DFT results

| Compound | System | experiment | Method | Calculated widest band gap in the vicinity of the Fermi level [eV] | Calculated HOMO-LUMO energy gap ΔEHL [eV] |
|---|---|---|---|---|---|
| layered perovskite K2SrTa2O7 | neutral Va_O (site 1 of 3), calculated in a cell of 24 atoms | K2SrTa2O7 (I4/mmm): optical gap 3.8 eV (roughly, at an unstated temperature, by diffuse reflectance, on a powder) | HSE06 hybrid DFT | 3.127 | 0.000 |